First-principles data

Crystal	Symmetry	System	Method	Result	lab value
cubic Laves phase Au$_{2}$Pb	-	-	DFT-PBE	average volume per atom 22.4 Å3/atom	volume 20.75 Å³/atom (diffraction)
ordered NiGe$_{0.5}$Si$_{0.5}$	Pmc2$_{1}$	-	DFT-PBEsol	unit-cell edge length a 3.420 Å; cell parameter along the b axis 5.630 Å; lattice parameter c 5.177 Å; ρ$_{calc}$ 7.267 g/cm^3; mean nearest-neighbour (NN) spacing 2.290 Å; shortest Si nearest-neighbour distance 2.266 Å	-
MnAg3	Pmm2	-	DFT-PBE	E$_{form}$ 0.17 eV atom⁻¹	-
PtPdGeSi	Pmc21	-0.8% uniaxial strain along [001]	DFT-PBEsol	average volume per atom 15.3 Å3/atom	-
wurtzite indium phosphide	P6$_{3}$mc	-	MACE-MPA-0 (machine-learned potential)	K$_{0}$ 65 GPa	InP (zincblende, F-43m): bulk modulus 71.1 GPa (ultrasonic)
NbMoGa$_{10}$	R$\bar{3}$	-	SevenNet-0 (machine-learned potential)	E$_{form}$ -0.16 eV atom⁻¹	-
ZnFeTe2	Pmmm	-	DFT-PBEsol	ρ$_{calc}$ 7.382 g/cm^3; mean nearest-neighbour (NN) spacing 2.763 Å; unit-cell edge length a 3.800 Å; cell parameter along the b axis 4.010 Å; lattice parameter c 5.555 Å; mean bond length between the Fe site and its 6 nearest neighbours 2.768 Å	-
ReO3-type tungsten(VI) oxide	-	-	DFT-PBE	polycrystalline shear modulus in the Voigt-Reuss-Hill approximation 125.9 GPa; Young's modulus (Voigt–Reuss–Hill average) 319.8 GPa; relative energy vs. the P$\bar{4}$21m polymorph 27.41 meV atom⁻¹; Hill-averaged Poisson ratio 0.270; polycrystalline longitudinal elastic wave velocity v$_{l}$ 7.654 km s⁻¹	-